DFT results

We ran PBEsol+U on La2FeScO6 (P4/mmm) (remark: doubtful) and found that its maximum site-projected spin moment is 2.007 μ_B. We ran DFT-PBEsol on vanadium dioxide (VO2) (I4/m, tetragonal) (15 GPa) and found that its maximum site-projected spin moment is 0.980 μ_B. Measurements on Ni2GeO4 (Fd-3m) find an ordered moment of 2.2 μB (cubic, for Ni, 4.2 K). We ran DFT (LDA) on Ni2GeO4 (Fd-3m) and found that its maximum site-projected spin moment is 1.527 μ_B. When the potassium cobalt molybdenum oxide KCoMo2O8 (C2/m, monoclinic) is calculated with PBE+U, the maximum site-projected spin moment is 3.140 μ_B. When the rubidium indium nickel fluoride Rb2InNiF6 (Fm-3m, cubic) is calculated with DFT-r2SCAN, the maximum site-projected spin moment is 1.620 μ_B. When a free-standing 2D crystal of VAsCl is calculated with DFT-PBEsol, the maximum site-projected spin moment is 0.711 μ_B. We ran PBE+U on Fe3Sb4O6F6 (I-43m) and found that its maximum site-projected spin moment is 3.780 μ_B. We ran DFT-r2SCAN on the strontium iron molybdenum oxide Sr4Fe6MoO16 (Fmm2, orthorhombic) and found that its maximum site-projected spin moment is 3.960 μ_B. When EuBaHfTiO6 (F-43m, cubic) (under biaxial strain of -2% in the (001) plane) is calculated with DFT-PBE, the maximum site-projected spin moment is 6.567 μ_B, the strain energy per atom is 13.01 meV atom⁻¹ and the average of the two in-plane principal stresses (tension taken as positive) is -7.771 GPa. In experiments on BiFeO3 (R3c), the ordered moment is 4.11 μB (rhombohedrally distorted perovskite, single crystal, for Fe). We ran DFT-HSE06 on rhombohedral BiFeO3 (R3c) (remark: not the ground state) and found that its maximum site-projected spin moment is 4.226 μ_B. We ran PBE+U on the strontium iron vanadium oxide Sr2FeVO6 (I4/m, tetragonal) and found that its maximum site-projected spin moment is 4.260 μ_B. We ran DFT (LDA) on MnVS3 (C2/m) and found that its maximum site-projected spin moment is 3.601 μ_B. We ran DFT-r2SCAN on the mercury chromium oxide HgCrO3 (P4/mbm, tetragonal) and found that its maximum site-projected spin moment is 2.400 μ_B. Experiment gives VOCl (Pmmn) an ordered moment of 1.48 μB (orthorhombic, for V, 4 K). We ran r2SCAN+rVV10 on VOCl (Pmmn) and found that its maximum site-projected spin moment is 1.522 μ_B. When intermetallic Hf2Co2Sn (P4/mbm, tetragonal) is calculated with DFT-PBE, the maximum site-projected spin moment is 0.000 μ_B. We ran PBE+U on NaCoP2O7 (C2, monoclinic) and found that its maximum site-projected spin moment is 3.150 μ_B. We ran DFT-PBE on the magnesium cadmium cobalt oxide MgCdCo4O6 (P3m1, trigonal) (under biaxial strain of +1.5% in the (0001) plane) and found that its maximum site-projected spin moment is 2.553 μ_B, its strain energy per atom is 3.013 meV atom⁻¹ and its average of the two in-plane principal stresses (tension taken as positive) is 2.502 GPa. We ran DFT-r2SCAN on perovskite Mn2SbFeO6 and found that its maximum site-projected spin moment is 4.520 μ_B. When the lead titanium ruthenium oxide Pb2TiRuO6 (Pmm2, orthorhombic) (under biaxial strain of -1.6% in the (001) plane) is calculated with DFT-r2SCAN, the maximum site-projected spin moment is 1.084 μ_B. We ran PBE+U on the lead iron titanium oxide PbFe2TiO6 (R3, rhombohedral) (using the PbFe2SnO6 cell parameters) and found that its maximum site-projected spin moment is 4.147 μ_B. We ran DFT-HSE06 on cubic BaFeO3 (under biaxial strain of +1% in the (001) plane) and found that its maximum site-projected spin moment is 3.733 μ_B. We ran DFT-r2SCAN on CrTeO4F (C2/c, monoclinic) and found that its maximum site-projected spin moment is 2.840 μ_B. We ran DFT-r2SCAN on the tantalum vanadium oxide TaV2O6 (P4_2nm, tetragonal) and found that its maximum site-projected spin moment is 1.720 μ_B. When SnSrFeBiO6 (F-43m, cubic) is calculated with DFT-PBEsol (remark: not the ground state), the maximum site-projected spin moment is 2.373 μ_B.